With r2SCAN meta-GGA, we obtain for Ba₂Mn₂O₅ (space group Ima2) a magnetic moment of 0.89 μ_B/atom. Calculations on Na₂Mn₃VO₈ (space group R3̄m) (under 2 GPa) with DFT-LDA yield a magnetic moment of 0.67 μ_B/atom. Calculations on FeAl (space group Pm3̄m) (uniaxial strain ε = -2% along [001]) with GGA-PBEsol yield a magnetic moment of 0.35 μ_B/atom. With DFT-LDA, we obtain for Fe4RhCo3 (space group P4/mmm) (-3.6% biaxial strain in the (001) plane, other dimensions held) a magnetic moment of 2.03 μ_B/atom. Calculations on Co2NiCu (space group Pmm2) with GGA-PBE yield a magnetic moment of 0.97 μ_B/atom. Calculations on a sheet of CuCl2 (+3% uniaxial strain in its plane, at right angles to a shortest lattice vector, other dimensions held) with WC (remark: doubtful) yield a magnetic moment of 0.04 μ_B/atom. With HSE06 hybrid DFT, we obtain for a two-dimensional crystal of CdMnCl₄ (+2% in-plane uniaxial strain perpendicular to the shortest lattice vector) a magnetic moment of 0.83 μ_B/atom. Calculations on Mn₂CoO₃ (space group P3̄m1) with GGA-PBEsol yield a magnetic moment of 1.85 μ_B/atom. With GGA-PBE, we obtain for MnSn₂ (space group I4/mcm) (uniaxial strain ε = +0.5% along [100]) a magnetic moment of 0.73 μ_B/atom. With revTPSS, we obtain for TaMnP (space group P4/nmm) a magnetic moment of 0.55 μ_B/atom. Calculations on Cr₂O₃ (space group R3̄c) (biaxial ε∥ = +1%, (112̄0) plane) with GGA-PBE yield a magnetic moment of 0.00 μ_B/atom. With rVV10, we obtain for tetragonal FeTe a magnetic moment of 0.98 μ_B/atom. With r2SCAN+rVV10, we obtain for CuMnV₂S₇ (space group C2) a magnetic moment of 0.37 μ_B/atom. Calculations on a sheet of HfZrVSe6 (+1% biaxial strain in its plane) with PW91 yield a magnetic moment of 0.22 μ_B/atom. Calculations on ZrTiBr₃Cl₃ (space group P31m) ((0001) in-plane biaxial strain of +1%, no out-of-plane cell relaxation) with PBE+D3(BJ) yield a magnetic moment of 0.04 μ_B/atom. Calculations on Ni (space group Fm-3m) (spins ferromagnetic) with r2SCAN meta-GGA yield a magnetic moment of 0.72 μ_B/atom. In the lab, Ni (Fm-3m) shows a saturation moment per atom of 0.616 μB. With PBE+U, we obtain for BaEu₂Cu₄Si₁₆ (space group I4/mmm) a magnetic moment of 0.61 μ_B/atom. With rev-vdW-DF2, we obtain for Sn₃CuO₄ (space group R3m) (under 1 GPa) a magnetic moment of 0.12 μ_B/atom. With GGA-PBE, we obtain for BaEuAl8 (space group Cmmm) a magnetic moment of 0.69 μ_B/atom. Calculations on Na₂LiNi₃O₆ (space group P1̄) (biaxial ε∥ = -1.5%, (010) plane) with GGA-PBEsol yield a magnetic moment of 0.25 μ_B/atom. Calculations on rock-salt ErSb (space group Fm3̄m) with GGA-PBE yield a magnetic moment of 1.34 μ_B/atom. With DFT-LDA, we obtain for HfNbV₂Se₈ (space group P2/m) (remark: doubtful: the cells may differ in a second way, such as a distortion that only some of them made, so their differences needn't come from the stated change) a magnetic moment of 0.15 μ_B/atom. With DFT-LDA, we obtain for HfCoIrSi2 (space group Cmme) a magnetic moment of 0.04 μ_B/atom. With r2SCAN meta-GGA, we obtain for Ca₂CoGe₂O₇ (space group P4̄2₁m) a magnetic moment of 0.00 μ_B/atom. Calculations on PtRhCo₂ (space group P2/m) with WC yield a magnetic moment of 1.14 μ_B/atom. Calculations on Mn₆SnGe (space group P4/mmm) with revPBE (remark: not the ground state) yield a magnetic moment of 1.59 μ_B/atom. With GGA-PBE, we obtain for VMnN (space group I4₁md) (uniaxial strain ε = +1.5% along [100]) (remark: doubtful) a magnetic moment of 0.34 μ_B/atom. Calculations on SrCr₃O₆ (space group C2/m) with r2SCAN meta-GGA yield a magnetic moment of 0.80 μ_B/atom. Calculations on FeBr₂ (space group P4₂/mnm) with vdW-DF-C09 (remark: not the ground state) yield a magnetic moment of 1.33 μ_B/atom. As measured, FeBr2 (P-3m1) has a saturation moment per atom of 1.416 μB (in a saturating field, 4.2 K, magnetization above the metamagnetic transition at 3.15 T). Calculations on NiO (space group Fm3̄m) (biaxial ε∥ = -1.5%, (001) plane) with TPSS (remark: not the ground state) yield a magnetic moment of 0.95 μ_B/atom. With GGA-PBE, we obtain for CoCu (space group Pm3̄m) a magnetic moment of 0.75 μ_B/atom. With LDA+U, we obtain for NaKNiF₄ (space group I4mm) ((001) in-plane biaxial strain of +2.4%, no out-of-plane cell relaxation) a magnetic moment of 0.29 μ_B/atom.